Task: estimate the LDA result for WRh (P4/mmm).
Answer: atomic volume 14.2 Å^3/atom

Q: What does r²SCAN+D3(BJ) give for Ba$_{2}$OsBiO$_{6}$ (R$\bar{3}$) ([1$\bar{1}$00] axis strained uniaxially by -1.5%) (remark: not the ground state; doubtful: the cells may differ in a second way, such as a distortion that only some of them made, so their differences needn't come from the stated change)?
A: The atomic volume is 15.2 Å^3/atom.

Q: What does PET-OMAD-S (machine-learned potential) give for zircon-type YVO$_{4}$?
A: The atomic volume is 13.1 Å^3/atom.
Measurements on it find a volume of 13.28 Å³/atom (diffraction).

Task: estimate the PET-MAD-S 1.6 (machine-learned potential) result for Cs$_{5}$F$_{4}$I (C2/m).
Answer: atomic volume 33.7 Å^3/atom

Q: What does PBEsol give for V$_{2}$PdN (P6$_{3}$/mmc)?
A: The atomic volume is 11.3 Å^3/atom.

Task: estimate the HSE06 result for Mo$_{4}$RhPt$_{3}$ (Amm2).
Answer: atomic volume 14.7 Å^3/atom

Q: What does r²SCAN give for Ge2N2O (Cmc21)?
A: The atomic volume is 13.9 Å^3/atom.
When Ge2N2O (Cmc21) is measured, the volume is 13.68 Å³/atom (diffraction).

Q: What does GFN1-xTB (tight binding) give for SnGe$_{4}$ (Imma) (biaxially strained by -1.2% in the (100) plane)?
A: The atomic volume is 25.5 Å^3/atom.

Q: What does WC give for HgTe (F-43m)?
A: The atomic volume is 34.8 Å^3/atom.
In the lab, HgTe (F-43m) shows a volume of 34.01 Å³/atom (diffraction).

Task: estimate the r²SCAN+rVV10 result for HCoO$_{2}$ (P2$_{1}$).
Answer: atomic volume 7.8 Å^3/atom
Experiment gives HCoO2 (P63/mmc) a volume of 7.77 Å³/atom (diffraction).

Q: What does r²SCAN give for Ti$_{2}$N$_{2}$S (P$\bar{3}$m1)?
A: The atomic volume is 12.1 Å^3/atom.

Task: estimate the r²SCAN result for PbFCl-type LaSF.
Answer: atomic volume 19.0 Å^3/atom
When LaSF (P4/nmm) is measured, the volume is 18.96 Å³/atom (diffraction).